## monoclinic gallium sesquisulfide [Cc, No. 9], (0 1 0) facet, 9.8 Å thick layer
DFT-PBE results
theoretical band gap: 1.8 eV
expt.: bulk Ga2S3 (monoclinic, Cc): band gap 3.05 eV (single crystal, 300 K, thermoreflectance)

## ZrTaWMoAl12 [Pmm2]
EAM (force field) results
volume: 17 Å³ per atom

## trigonal Al₂Si₂Sr [P3̄m1, No. 164], Sn on the Al site, 1 out of 12
revPBE+D3(BJ) results
density of states within about 0.4 eV of the Fermi level: 0.155 states/eV per atom

## orthorhombic antimony(III) selenide [Pnma, No. 62], 2D slab, 2-layer stack
PBEsol+D3 results
ionization potential: 4.9 eV
expt.: Sb2Se3 (orthorhombic, Pbnm setting, Pnma): ionisation energy 5.13 eV ((100) face, XPS valence band edge and secondary electron cut-off)

## rhombohedral B₂O₆ScY [R3̄, No. 148], neutral B vacancy, cell size N_atoms = 40
DFT-PBEsol results
net spin moment of the cell: 2.999 μB
largest spin moment on one atom: 0.500 μB

## tetragonal AuMnZn₂ [P4/mmm, No. 123], (1 1 0) facet, 3.9 Å thick layer
DFT (LDA) results
density of states within about 0.2 eV of the Fermi level: 0.648 states/eV per atom
spin polarisation near the Fermi level: -55.39 %
largest spin moment on one atom: 3.675 μB

## rhombohedral AlGaSb₂ [R3m, No. 160], (112̄0) facet, 4.3 Å thick layer
DFT (LDA) results
ionization potential: 5.2 eV

## CaSn3S4 [Pm-3m]
DFT-PBE results
energy of formation: -0.9 eV per atom

## hexagonal MoN₂Nb [P6̄m2, No. 187], Sb on the Mo site, 1 out of 9
DFT-PBEsol results
substitution energy: 3.9 eV

## B1 magnesium sulphide, (1 1 0) facet, 9.2 Å thick layer
PBE+D3(BJ) results
ionization potential: 5.1 eV

## monoclinic AuCoSe₄ [P2₁/c, No. 14], (0 1 0) facet, 6.0 Å thick layer
DFT-PBE results
mean distance to the nearest neighbour: 2.417 Å
distance between the film's outermost nuclei: 4.532 Å
shortest distance between two atoms: 2.348 Å

## orthorhombic NbPS [Immm, No. 71], (0 0 1) facet, 12.0 Å thick layer
DFT (r2SCAN) results
work function: 5.2 eV